Formula; Space group; System; Method; Remark; Result; expt.
Al3BP4; #25; -; GFN1-xTB (tight binding); -; volume 19 Å^3/atom; -
KMg4P3; #166; -; DD-r²SCANH; -; calculated band gap Eg 2.4 eV; -
KTaO3; #221; initialized in the P4mm phase; BEEF-vdW; doubtful: the cell's symmetry or starting geometry may have kept it from a lower structure; volume 13 Å^3/atom; volume 12.69 Å³/atom (298 K, diffraction)
TaWSe3S; #6; +1.5% biaxial strain parallel to (001), zero out-of-plane strain; r²SCAN+D3(BJ); -; "density of states N(E) averaged over approximately EF ± 0.2 eV 0.446 states/eV per atom; total energy per atom referenced to zero strain 7.099 meV per atom; average in-plane stress (tensile positive) 3.543 GPa"; -
ZrTiPt2Si2; P-4m2; -4.5% biaxial strain in the (001) plane; DFT (r2SCAN); -; volume 17 Å^3/atom; -
K3InBr4; I4/mmm; +1.2% biaxial strain in the (001) plane; PET-OMat-S (machine-learned potential); -; volume 38 Å^3/atom; -
Sc2HfN2; #71; -; DFT (PBEsol); -; min. optical phonon freq. at Γ (imag. as negative) 160.4 cm^-1; -
CdSnN2; #166; -; DFT-LDA; -; density of states N(E) averaged over approximately EF ± 0.2 eV 0.051 states/eV per atom; -
Cd3Hg2Te5; #160; -; DFT (r2SCAN); doubtful: the gap is so narrow that the bands may be inverted; mh* (harmonic average over directions) 0.072 m0; -
Zn2SnSiSb3P; P1; -; hybrid DFT (HSE06); -; heat of formation -0.1 eV atom⁻¹; -
ZnCN2; #166; -; PBEsol+D3(BJ); -; calculated band gap Eg 2.0 eV; ZnCN2 (I-42d): band gap 4.32 eV (indirect gap)
BaSr2S3; Immm; -; PET-OMat-S (machine-learned potential); -; incompressibility 38 GPa; -